Computed values

Within DFT (LDA), LiCd2GaS4 [I-42m, no. 121] (-1.5% biaxial strain in the (001) plane) is found to have a V/N of 21.3 Å³/atom.

Within PET-OMat-S (machine-learned potential), K3TaSeTe3 [R3m, no. 160] is found to have a V/N of 39.3 Å³/atom.

Within r2SCAN+SOC, Sr2ThLi2S5 [C2/m] is found to have a V/N of 23.3 Å³/atom.

Within DFT-PBEsol, GaB2P3 [Imm2] is found to have a V/N of 14.0 Å³/atom.

Within hybrid DFT (HSE06), SrNiCuGa [R3m] is found to have a V/N of 20.3 Å³/atom.

MgZrGa2 [P4/mmm, no. 123] was studied in vdW-DF-C09, where its V/N equals 17.8 Å³/atom.

Sn5Ge4Si3 [Cm] was studied in N12, where its V/N equals 26.5 Å³/atom.

Within DFT-PBEsol, AlB2-type calcium disilicide (at 2.5 GPa) is found to have a V/N of 19.0 Å³/atom. Experimentally, CaSi2 (P-3m1) at ambient pressure has a volume of 22.25 Å³/atom (diffraction).

Cd2Zn3Se3Te2 [R3m] (+0.5% biaxial strain in the (11-20) plane) was studied in Stillinger-Weber (force field), where its V/N equals 27.0 Å³/atom.

La5LuIn2N2 [I4/mmm, no. 139] was studied in SevenNet-0 (machine-learned potential), where its V/N equals 26.0 Å³/atom.

CsGeSb [P3m1] was studied in WC, where its V/N equals 35.1 Å³/atom.

WPtNi2 [I-4m2, no. 119] was studied in MACE-MPA-0 (machine-learned potential), where its V/N equals 13.3 Å³/atom.

ScPt2Zn [I4/mmm, no. 139] was studied in HISS, where its V/N equals 15.6 Å³/atom.

AuAsO2 [P21/m] was studied in SevenNet-l3i5 (machine-learned potential) (remark: doubtful: it relaxed to a cell whose proportions differ from the given one's by over 8%), where its V/N equals 16.5 Å³/atom.

Within DFT (r2SCAN), ScAuSn [P6_3mc, no. 186] is found to have a V/N of 21.5 Å³/atom. When ScAuSn (F-43m) is measured, the volume is 22.04 Å³/atom (diffraction).

WCoPt [Imm2] was studied in DFT-PBEsol, where its V/N equals 13.5 Å³/atom.